compound	symmetry	case	method	remark	result	experimental value
C2 Pb2 Sn1	Imm2	-	rev-vdW-DF2	-	formation energy 1.14 eV per atom	-
Cr1 Sb2 Zr6	P-62m	-1.5% uniaxial strain along [1-100], other dimensions held	MVS	-	calculated Eg 0.00 eV	-
Hf4InBi	Cmmm	-	hybrid DFT (HSE06)	doubtful: it includes the strain energy of another functional's geometry	formation energy -0.20 eV per atom	-
Au6 Pd2 Sb1 Sn3	Pmm2	-	MACE-MPA-0 (machine-learned potential)	-	volume 23.0 Å³ per atom	-
Cu2ZnSnO4	P1	-	revM11	-	calculated Eg 7.76 eV	-
Ca1 O6 Pb1 Sn2	P4/mmm	-	WC	doubtful: it includes the strain energy of another functional's geometry	formation energy -1.80 eV per atom	-
Ni1 Rh1 Ru4	P3m1	-	AM05	-	calculated Eg 0.00 eV	-
C12H8O4S4	C222_1	+2.4% biaxial strain in the (001) plane	r²SCAN+D3(BJ)-ATM	-	volume 11.3 Å³ per atom	unstrained C12H8O4S4 (C2221): volume = 11.22 Å³/atom (293 K, diffraction)
crystalline borazine (BNH2)	-	at 1.5 GPa	HSE06+D3(BJ)	-	volume 8.3 Å³ per atom	BNH2 (P43212) at ambient pressure: volume = 10.14 Å³/atom (diffraction)
Cs2PbF2Br2Cl2	Fmmm	-	PET-MAD-S 1.6 (machine-learned potential)	-	formation energy -1.87 eV per atom	-
C5 Hf3 N1 Sc2 Y1	P1	-	DFT (PBEsol)	-	volume 12.6 Å³ per atom	-
Al3 Hf3 Pd1 Rh2	P-62m	-2% biaxial strain in the (0001) plane	DFT (r2SCAN)	-	DOS near EF (about ±0.2 eV) 0.431 states/eV per atom; mean in-plane stress (negative in compression) -3.256 GPa	-
Mg1 S1 Se1 Sr1	R3m	-	MACE-MPA-0 (machine-learned potential)	-	K0 53 GPa	-
S1 Se2 Te2 Zn5	P1	P1 order with 61% unlike pairs	hybrid DFT (HSE06)	-	volume 24.6 Å³ per atom	-
Ag2 Co8 Ni1	C2/m	-	PET-OMat-S (machine-learned potential)	-	min. optical phonon freq. at Γ (imag. as negative) 107.6 cm⁻¹	-
O8 U3	P-62m	-	TASK	-	net spin moment 0.18 μ_B/atom	-
Cd1 O8 S2 Sr1	R-3	-	hybrid DFT (HSE06)	-	electron band mass 0.58 m_e	-
Bi1 S3 Sb3	R-3m	-	r²SCAN+rVV10	-	DOS near EF (about ±0.4 eV) 0.086 states/eV per atom	-
Fe2 Ni2 Pt5 Si1	P4/mmm	-	hybrid DFT (HSE06)	-	calculated Eg 0.00 eV	-
MnGaAl2	I4/mmm	-	DFT (PBEsol)	-	min. optical phonon freq. at Γ (imag. as negative) 173.9 cm⁻¹	-
F1 Tl1	Pbcm	-	r²SCAN+rVV10	-	formation energy -1.91 eV per atom	formation enthalpy = -325.5 kJ/mol (rhomb, 298 K)
BS	P-3m1	-	HSE06+BSE	-	50th-percentile optical transition energy 6.899 eV	-
Ag1 Mo1	Pmma	-	DFT (PBEsol)	-	DOS near EF (about ±0.2 eV) 0.817 states/eV per atom; average Fermi velocity 3.873 10⁵ m/s	-
YLuN2	P-3m1	+1.2% biaxial strain in the (0001) plane	PET-MAD-S 1.6 (machine-learned potential)	-	volume 14.2 Å³ per atom	-